Compound, Symmetry, System, Functional, Remark, Result, measured
LiRh2In, Fm-3m, -, DFT-r2SCAN, without LO-TO splitting, highest zone-center phonon 377 cm-1, -
InVO4, Cmcm, +1.5% shear strain between [010] and [001], DFT-HSE06, -, calculated band gap 4.83 eV, -
Ta₄C, I4₁/amd, lattice parameters set to V₄C values, DFT-r2SCAN, -, density of states within about 0.2 eV of the Fermi level 0.532 states/eV per atom, -
Ga4B2N4AsP, Cm, -, HSEsol, -, calculated smallest direct gap 1.927 eV, -
HgZn2SSe2, P3m1, -, PBEsol+D3, without LO-TO splitting, highest zone-center phonon 325 cm-1, -
Mo₂Ru, Fd3̄m, -, WC, doubtful: it includes the strain energy of another functional's geometry, formation energy 0.36 eV/atom, -
CsICl₂ (caesium dichloroiodide), P6₃/mmc, -, SCAN+rVV10, -, formation energy -1.39 eV/atom, "CsICl2 (R-3m): formation enthalpy -511 kJ/mol (powder, reaction calorimetry with aqueous silver nitrate)"
Cd₃MgSTe₃, R3m, -, DFT-PBEsol, -, electron effective mass 0.10 m_e, -
Ga₃AlAs₃Sb, Amm2, -, AK13, -, hole mass (harmonic mean over directions) 0.182 m_e, -
Ba₂Ga₂TaNbO₁₀, P1̄, biaxially strained by +2.4% in the (001) plane, DFT-PBEsol, -, static dielectric constant 27.6, -
Zn₂PBr, P4̄m2, -, DFT-PBEsol, -, electron effective mass 0.34 m_e, -
TaPd, P4/nmm, +0.8% uniaxial strain along [100], DFT-HSE06, -, "density of states within about 0.2 eV of the Fermi level 0.362 states/eV per atom; mean Fermi velocity 6.034 10⁵ m/s; energy relative to the unstrained cell 0.538 meV/atom; uniaxial stress, positive in tension 1.248 GPa", -
NbCu₂Zn₃, P4/mmm, -, DFT-HSE06, -, formation energy -0.12 eV/atom, -
MgCuZn, I4mm, -, HISS, -, calculated band gap 0.00 eV, -
B₂PBi, R3m, lattice parameters set to B₂PSb values, AM05, -, density of states within about 0.2 eV of the Fermi level 0.053 states/eV per atom, -
SrNiAuCd, R3m, -, MACE-MPA-0 (machine-learned potential), -, volume 24.3 Å³/atom, -
NaTaOCl4, C2, "-2.4% biaxial strain in the (100) plane, other dimensions held", rVV10, -, "energy relative to the unstrained cell 13.48 meV/atom; mean in-plane stress, positive in tension -4.408 GPa", -
Zr₃V₃N₄, R32, -, DFT-HSE06, -, formation energy -1.19 eV/atom, -
InAl₃P₃Sb, P3m1, -, DFT-HSE06, without LO-TO splitting, highest zone-center phonon 455 cm-1, -
ZnSnF₆ (zinc hexafluorostannate), P312, -, DFT-r2SCAN, -, static dielectric constant 6.1, -
ScSnTe, P4/nmm, at a pressure of 1 GPa, DFT-r2SCAN, -, lattice constant a 4.073 Å; lattice constant c 9.001 Å; density 6.479 g/cm³; mean distance to the nearest neighbour 2.968 Å; shortest distance from Sc to its first shell of neighbours 3.011 Å; longest distance from Sc to its first shell of neighbours 3.231 Å, -
ZnWN₂, P6₃mc, -, DFT-r2SCAN, -, lowest optical phonon at the zone centre (negative if imaginary) 50.00 cm⁻¹, -
In₂AlGaS₆, P1, -, PBEsol+D3(BJ), doubtful: it includes the strain energy of another functional's geometry, formation energy -0.79 eV/atom, -
MgRh₂In, Fm3̄m, lattice parameters set to MgNi₂In values, DFT-HSE06, -, calculated band gap 0.00 eV, -
Rb₂AuCuSe₂, C2/m, lattice parameters set to Rb₂AuCuTe₂ values, DFT-HSE06, without LO-TO splitting, highest zone-center phonon 292 cm-1, -
InAl2B2As5, R3m, -, DFT (LDA), -, volume 19.6 Å³/atom, -
VNi2Al3, P4/mmm, -, WC, -, density of states within about 0.2 eV of the Fermi level 0.459 states/eV per atom, -
NaZnSeH, R3̄m, -, PET-OMat-S+D3(BJ) (machine-learned potential), -, formation energy -0.60 eV/atom, -
Cs₄KCuO₂Se, P4/mmm, -, DFT-r2SCAN, -, lattice constant a 5.945 Å; lattice constant c 8.764 Å; density 3.995 g/cm³; mean distance to the nearest neighbour 2.629 Å, -
Hf₂RuZn, Fm3̄m, -, SevenNet-l3i5 (machine-learned potential), -, bulk modulus 142 GPa, -
Ca₂Ge₂PAs₃, C2, -, DFT-HSE06, -, calculated smallest direct gap 1.705 eV; hole mass (harmonic mean over directions) 0.286 m_e, -
BaCd2P2, P-3m1, -, PET-MAD-S 1.6+D3(BJ) (machine-learned potential), -, volume 25.2 Å³/atom, -